According to DFT-PBEsol, PbS2 [I4/mcm] has a cell volume per atom of 22.9 Å3/atom.
According to DFT-PBEsol, hexagonal ZnGa₂GeO₆ [P6̄m2] has a cell volume per atom of 10.8 Å3/atom.
At the DFT (LDA) level, hexagonal close-packed Os shows a cell volume per atom of 13.7 Å3/atom. As measured, it has a volume of 13.98 Å³/atom (diffraction).
At the DFT-PBE level, orthorhombic In₂AlAs₂Sb [Imm2] (ε_biax = +2.4% in the (010) plane) shows a cell volume per atom of 30.9 Å3/atom.